Au2 Lu1 Si2 (I4/mmm, No. 139) by GGA-PBEsol => crystallographic density Dx 11.75 g/cm^3, average nearest-neighbor distance 2.543 Å, cell length a 4.179 Å, c-axis length 10.12 Å, mean distance between the lutetium site and the 16 closest atoms 3.223 Å
As1 Ca2 N1 Sr1 (P4/mmm, No. 123), fixed SrCa2NSb cell by GAM => calculated Eg 0.00 eV
BiNbO4 (bismuth niobate) (C2/c, No. 15), (001) biaxial strain, ε∥ = +2%, ε⊥ = 0 by r²SCAN (remark: without LO-TO splitting) => highest-frequency Γ mode without LO–TO splitting 759 cm-1; vs experiment: unstrained BiNbO4 (Pnna): highest zone-centre phonon 894 cm⁻¹ (powder, Raman scattering at room temperature)
Ag2 Cd1 Sc1 (P4mm, No. 99) by LDA => formation enthalpy -0.20 eV per atom
double perovskite cesium sodium indium chloride by PET-OMAD-S (machine-learned potential) => atomic volume 29.0 Å³/atom
Au1 Ni1 Zn4 (P4/mmm, No. 123) by r²SCAN (remark: without LO-TO splitting) => highest-frequency Γ mode without LO–TO splitting 213 cm-1
ordered CaS0.2Te0.8 (I-4m2, No. 119) by PET-OMAD-S (machine-learned potential) (remark: doubtful: the cell is unstable against strain in DFT) => G_VRH 6.54 GPa, Hill Young's modulus EH 18.07 GPa, elastic stiffness c11 50.55 GPa, elastic stiffness c12 38.52 GPa, elastic stiffness c13 20.47 GPa, elastic stiffness c33 20.04 GPa
Ti2Sn2O7 (C2/m) by LDA => calculated Eg^dir 0.398 eV
Ba2 Cr1 O5 S1 V1 (I4mm, No. 107) by LAK (remark: not the ground state; doubtful: it includes the strain energy of another functional's geometry) => formation enthalpy -2.49 eV per atom
In1 S2 Sc1 (R3m, No. 160), -3.6% isotropic strain within the (0001) plane by HSE => atomic volume 21.5 Å³/atom
Al1 C1 Nb1 Zr1 (P6_3mc, No. 186) by HSE => lowest zone-center optical phonon frequency (negative if imaginary) 80.07 cm-1
Ge1 S5 Sr4 (I4, No. 79) by GGA-PBEsol => bulk elastic modulus 51 GPa
NiZrF6 (Fm-3m), +1.5% biaxial strain in the (001) plane by HSE => atomic volume 16.5 Å³/atom
Ti3Co2Cu3 (P-62m) by HSE => elastic stiffness c33 292.4 GPa, elastic stiffness c44 69.81 GPa, Poisson's ratio (Hill) 0.282, longitudinal sound velocity vl (polycrystalline) 6.102 km/s, isotropic aggregate VS 3.361 km/s, Debye temperature ΘD from the average sound velocity 470.8 K
As2 Ga4 N1 Sb1 (I-42m, No. 121) by MACE-MPA-0 (machine-learned potential) => atomic volume 21.3 Å³/atom
Al1 Cu1 Ir2 (P4mm, No. 99), fixed Ag2CuAl cell by r2SCAN+SOC => electronic density of states near the Fermi level (within about 0.2 eV) 0.810 states/eV per atom, avg. Fermi velocity vF 3.035 10⁵ m/s
Cu1 Ni2 Pt2 Ru3 (Fmmm, No. 69), (001) biaxial strain, ε∥ = +2%, ε⊥ = 0 by GGA-PBEsol (remark: without LO-TO splitting) => highest-frequency Γ mode without LO–TO splitting 242 cm-1
Ge1 Si1 Ta2 Ti2 (P4mm, No. 99) by HSE (remark: without LO-TO splitting) => highest-frequency Γ mode without LO–TO splitting 421 cm-1
TiRu2IrAl2 (Cmmm) by HSE => electronic density of states near the Fermi level (within about 0.2 eV) 0.231 states/eV per atom
Au1 Cs2 Sb1 (Cmcm, No. 63) by r²SCAN => cell length a 11.72 Å, b-axis length 7.986 Å, c-axis length 7.284 Å, crystallographic density Dx 5.695 g/cm^3, average nearest-neighbor distance 3.175 Å, average distance between Sb and its 2 nearest neighbours 2.661 Å
Mg1 Na1 Sb1 (P4/nmm, No. 129) by PET-OMat-S (machine-learned potential) => atomic volume 28.0 Å³/atom; vs experiment: volume 27.57 Å³/atom (diffraction)
Ca1 Sb2 Sr2 (Cmc2_1, No. 36) by PET-OMat-S (machine-learned potential) => formation enthalpy -1.01 eV per atom
Mg1 S3 Te2 Zn4 (Imm2, No. 44), uniaxially strained by -2% along [100] by r²SCAN => static dielectric constant 9.1
Al1 Mg1 Zn1 (Imma, No. 74) by GGA-PBEsol => bulk elastic modulus 66 GPa